When Sc2Nb3Si3 (Amm2) is calculated with DFT-r2SCAN, the bulk modulus is 147 GPa.
When α-Fe2O3 is calculated with r2SCAN+U+rVV10, the bulk modulus is 220 GPa. Measurements on it find a bulk modulus of 206.6 GPa (corundum).
We ran DFT-r2SCAN on Ti2SiAs3 (P-4m2) and found that its bulk modulus is 127 GPa.
When MnInO3 (P63cm) is calculated with r2SCAN+U, the bulk modulus is 185 GPa.
We ran DFT-r2SCAN on WRu3Si2 (tungsten ruthenium silicide) (P4/mmm) and found that its bulk modulus is 303 GPa.
We ran DFT-r2SCAN on Os2B3 (P63/mmc) and found that its bulk modulus is 356 GPa. Experiment gives Os2B3 (P63/mmc) a bulk modulus of 402 GPa (295 K, energy-dispersive XRD in a Paris-Edinburgh cell to 5.4 GPa).
We ran r2SCAN+rVV10 on Na3GdI3Br3 (R3) and found that its bulk modulus is 14 GPa.
When BaPtSb (barium platinum antimonide) (P-6m2) is calculated with DFT-r2SCAN, the bulk modulus is 64 GPa.
We ran DFT-r2SCAN on ThAu2Si2 (thorium gold silicide) (I4/mmm) and found that its bulk modulus is 137 GPa.
We ran DFT-r2SCAN on LaCu4 (I-4m2) and found that its bulk modulus is 94 GPa.
We ran r2SCAN+rVV10 on HfTaGe (hafnium tantalum germanide) (I4/mmm) and found that its bulk modulus is 171 GPa.
When Gd4C2Cl5 (Immm) is calculated with DFT-r2SCAN, the bulk modulus is 42 GPa.
When AgCuCdSnTe4 (I-4) is calculated with r2SCAN+rVV10, the bulk modulus is 48 GPa.
When Ir2ZnSi (iridium zinc silicide) (Fm-3m) is calculated with DFT-r2SCAN, the bulk modulus is 270 GPa.
We ran DFT-r2SCAN on Al4SiC4 (Pnma) and found that its bulk modulus is 181 GPa. Experiment gives Al4SiC4 (P63mc) a bulk modulus of 182 GPa (powder, 295 K, energy-dispersive synchrotron X-ray diffraction to 6 GPa).
When CaBi6O4(PO4)4 (P-1) is calculated with DFT-r2SCAN, the bulk modulus is 69 GPa.
When Na8SnSb4 (sodium tin antimonide) (Fd-3m) is calculated with r2SCAN+rVV10, the bulk modulus is 22 GPa.
We ran r2SCAN+rVV10 on Ti10Ge3As3 (P-62m) and found that its bulk modulus is 141 GPa.
We ran DFT-r2SCAN on the Rh-Al compound Rh3Al4 (R-3m) and found that its bulk modulus is 173 GPa.
We ran r2SCAN+rVV10 on KZr2Te6 (Immm) and found that its bulk modulus is 38 GPa.
When SnB4O7 (Pmn21) is calculated with DFT-r2SCAN, the bulk modulus is 146 GPa.
When raspite (PbWO4) (P21/c) is calculated with r2SCAN+rVV10, the bulk modulus is 65 GPa. When PbWO4 (I41/a) is measured, the bulk modulus is 67 GPa.
We ran DFT-r2SCAN on Sn2Te5 (tin telluride) (C2/m) and found that its bulk modulus is 15 GPa.
When LaRuSi3 (I4mm) is calculated with r2SCAN+rVV10, the bulk modulus is 123 GPa.
When KClO2 (Cmcm) is calculated with DFT-r2SCAN, the bulk modulus is 23 GPa.
We ran r2SCAN+rVV10 on NaBiF6 (sodium bismuth fluoride) (R-3) and found that its bulk modulus is 19 GPa.
We ran DFT-r2SCAN on Rb2TeSe4 (C2/m) and found that its bulk modulus is 17 GPa.
When Pt3Sb4Te2 (P31m) is calculated with r2SCAN+rVV10, the bulk modulus is 62 GPa.
We ran DFT-r2SCAN on the Pd-Pt-Sn compound Pd15PtSn4 (P4/mmm) and found that its bulk modulus is 174 GPa.
When MgZr2In5 (Pbam) is calculated with DFT-r2SCAN, the bulk modulus is 82 GPa.
We ran DFT-r2SCAN on Ta2GeC (P63/mmc) and found that its bulk modulus is 225 GPa.
When MgHf3N4 (magnesium hafnium nitride) (C2/m) is calculated with DFT-r2SCAN, the bulk modulus is 246 GPa.